Computed values

Si-site Sn (SnSi) in stannite ZnCu2SiTe4 (site fraction 1/4) was studied in r²SCAN, where its unit cell dimension a equals 6.017 angstrom, its unit-cell parameter c equals 11.98 angstrom, its ⟨d⟩ from the doped site to its 4 NNs equals 2.776 angstrom and its atomic volume change ΔΩ/Ω0 equals 1.942 %.
Within TASK, the (100) surface of CdZn2SeTe2 in I-4m2 (6.4 Å film) is found to have a CBM depth below vacuum of 3.0 eV.
A nanosheet of MgNi3F8 (magnesium nickel fluoride) in R-3m (2 ML) was studied in HSE03, where its calculated energy band gap equals 5.8 eV.
Within r²SCAN, ordered In0.625Ga0.375 in Fmmm is found to have an average DOS within approximately ±0.4 eV of the Fermi level of 0.411 states/eV per atom.
Al-site Sc (ScAl) in intermetallic Pt3Al in P4/mbm (site fraction 1/8) was studied in HSE06, where its ΔE_sub equals -1.1 eV.
Within r²SCAN, a neutral Al vacancy (site 1 of 5) in GaAl5N6 in P3m1 (48-atom cell, from the pure elements) is found to have a ΔEf of 9.1 eV.
Within PBEsol, a neutral Ag-on-Pt antisite in MgPtPdAg in Pmmm (32-atom cell) is found to have an average DOS within approximately ±0.4 eV of the Fermi level of 0.388 states/eV per atom.
Within HSE06, Nb3WNi4Ge4 (niobium tungsten nickel germanide) in Pm is found to have a ΔEf of -0.5 eV atom⁻¹.
Ba-site La (LaBa) in Ba2Nb5O9 (barium niobium oxide) in P4/mmm (site fraction 1/4) was studied in PET-OMat-S (machine-learned potential), where its ΔE_sub equals 0.1 eV.
intermetallic Cu4Ni in I4/m was studied in r2SCAN+rVV10, where its cell volume per atom equals 11 Å³ per atom.
intermetallic RhZn2Ga in P6_3/mmc was studied in PBEsol, where its average DOS within approximately ±0.4 eV of the Fermi level equals 0.446 states/eV per atom.
The (010) surface plane of La3Al3Si (lanthanum aluminum silicide) in Imm2 (4.4 Å thick layer) was studied in HSE06, where its average DOS within approximately ±0.2 eV of the Fermi level equals 0.575 states/eV per atom.
Within PET-OMat-S (machine-learned potential), TiCo3 in P63/mmc is found to have a cell volume per atom of 11 Å³ per atom. Experimentally, TiCo3 (Pm-3m) has a volume of 11.38 Å³/atom (diffraction).
SrSnSe2 (strontium tin selenide) in Cm was studied in r²SCAN, where its calculated energy band gap equals 0.7 eV.
Within r²SCAN, Ni2P2O7 in C2/m (remark: not the ground state) is found to have a cell volume per atom of 10 Å³ per atom. In experiments on Ni2P2O7 (P21/c), the volume is 10.42 Å³/atom (diffraction).
SiO2 in P6_322 was studied in HSEsol, where its calculated width of the largest electronic gap close to EF equals 7.322 eV and its calculated HOMO-LUMO energy gap ΔEHL equals 7.322 eV. Experiment gives SiO2 (amorphous, fused silica) a band gap of 9.0 eV (298 K).